Calculations on a La<sub>2</sub>ZnCrO<sub>6</sub>(11-20) slab in R-3, No. 148 (5.5 Å film) with DFT (r2SCAN) (remark: doubtful: the result may have an error that comes from the set-up or the analysis) yield a maximum local spin moment of 1.634 Bohr magnetons.
With DFT-PBEsol, we obtain for MnFe5Co2 in Cmm2 (remark: without LO-TO splitting) a highest Γ-point phonon frequency of 330 cm-1.
Calculations on Zr<sub>7</sub>TiCo<sub>4</sub> in P1, No. 1 (middle pair) with rev-vdW-DF2 (remark: doubtful: it includes the strain energy of another functional's geometry) yield a pair interaction energy (negative = attractive) of -0.038 eV.
With hybrid DFT (HSE06), we obtain for an YCoGe<sub>2</sub>(0 0 1) slab in Cmcm, No. 63 (4.1 Å film) a work function φ of 4.15 eV.
With DFT (r2SCAN), we obtain for a W<sub>6</sub>Mo(1 0 0) slab in I4/mmm, No. 139 (4.7 Å film) (remark: doubtful: the cells may differ in a second way, such as a distortion that only some of them made, so their differences needn't come from the stated change) a work function φ of 4.08 eV.
With DFT (r2SCAN), we obtain for Lu substituting for Ta in TaMoN in P4/nmm (1 in 8) a substitution energy E<sub>sub</sub> of -1.16 eV.
With DFT (r2SCAN), we obtain for neutral V<sub>Cr</sub> in InCrFBr<sub>2</sub> in P4/mmm, No. 123 (30-atom cell) a mean outward relaxation of the nearest neighbours around the defect of 0.188 Å and a maximum host-atom displacement Δr<sub>max</sub> of 0.225 Å.
With hybrid DFT (HSE06), we obtain for a CsYMnBr<sub>6</sub>(11-20) slab in P312, No. 149 (10.5 Å film) a total magnetic moment per atom of 0.56 μ_B/atom.
With DFT-PBEsol, we obtain for a Ti<sub>5</sub>CN<sub>4</sub>(1 1 0) slab in I4/mmm, No. 139 (4.2 Å film) a DOS within ~0.2 eV of E<sub>F</sub> of 0.475 states/eV per atom.
With DFT-PBEsol, we obtain for a Cd<sub>3</sub>Zn<sub>2</sub>S<sub>2</sub>Te<sub>3</sub>(11-20) slab in R3m, No. 160 (4.3 Å film) an IP of 5.62 eV.
With DFT (r2SCAN), we obtain for a neutral Sb vacancy in La5Pb3Sb in P63/mcm (36-atom cell) a mean outward relaxation of the nearest neighbours around the defect of 0.016 Å and a maximum host-atom displacement Δr<sub>max</sub> of 0.197 Å.
With hybrid DFT (HSE06), we obtain for Ca<sub>2</sub>LaGa<sub>6</sub> in P6/mmm, No. 191 a DOS within ~0.2 eV of E<sub>F</sub> of 0.396 states/eV per atom.
Calculations on Cu<sub>2</sub>SnGeO<sub>6</sub> in Pmm2, No. 25 with TM yield a DOS within ~0.4 eV of E<sub>F</sub> of 0.371 states/eV per atom.
With hybrid DFT (HSE06), we obtain for the (11-20) surface of InB3N4 in P3m1 (6.9 Å film) a computed min. direct gap of 1.159 eV.
With DFT (LDA), we obtain for P<sub>Te</sub> (10-fold site) in Tl<sub>5</sub>Te<sub>3</sub> in I4/mcm, No. 140 (1 in 12) a DOS within ~0.4 eV of E<sub>F</sub> of 0.382 states/eV per atom.
With DFT-PBEsol, we obtain for Co substituting for Ge in GeS2 in P42/nmc (1 in 8) (remark: doubtful: it includes the strain energy of another functional's geometry) a substitution energy E<sub>sub</sub> of 1.30 eV.
Calculations on Mn<sub>Si</sub> (site 1 of 2) in alpha-silicon nitride (1 in 24) with HISS yield a computed largest energy gap near the Fermi level of 2.577 eV, a computed ε(lowest unoccupied) − ε(highest occupied) of 2.577 eV, a total spin magnetic moment of the cell of 3 Bohr magnetons and a maximum local spin moment of 2.684 Bohr magnetons. As measured, undoped Si3N4 (P31c) has an optical gap of 5.6 eV (powder, diffuse reflectance edge).
Calculations on Zr<sub>Ba</sub> (7-fold site) in Ba<sub>3</sub>Zn<sub>3</sub>Ga in P-1, No. 2 (1 in 12) with DFT-PBEsol yield a substitution energy E<sub>sub</sub> of 1.39 eV.
With PET-OMat-S (machine-learned potential), we obtain for LaCuNiGe<sub>2</sub> in I-4m2, No. 119 a G<sub>VRH</sub> of 48.58 GPa, a modulus of elasticity (Hill average) of 125.2 GPa, a C<sub>11</sub> of 167.7 GPa, a C<sub>12</sub> of 52.05 GPa, a C<sub>13</sub> of 75.19 GPa and a C<sub>33</sub> of 146.3 GPa.
Calculations on the (100) surface of Na2LiPSe4 in I-4 (3.6 Å film) with r2SCAN+D3(BJ) yield a computed min. direct gap of 2.519 eV.
Calculations on Nb<sub>Hf</sub> (13-fold site) in Hf<sub>4</sub>Pd in I4/mmm, No. 139 (1 in 20) with DFT-PBEsol yield a DOS within ~0.4 eV of E<sub>F</sub> of 1.007 states/eV per atom.
Calculations on Sr<sub>2</sub>AuZn<sub>5</sub> in P2<sub>1</sub>/m, No. 11 with BEEF-vdW yield a DOS within ~0.4 eV of E<sub>F</sub> of 0.518 states/eV per atom.
Calculations on a Cs<sub>4</sub>ZnAs<sub>2</sub>(11-20) slab in R-3m, No. 166 (6.2 Å film) with PET-OMat-S (machine-learned potential) yield an E<sub>surf</sub> of 0.13 J/m².
With DFT (r2SCAN), we obtain for the (010) surface of In4GaPAs4 in Cm (8.4 Å film) an E<sub>surf</sub> of 0.59 J/m².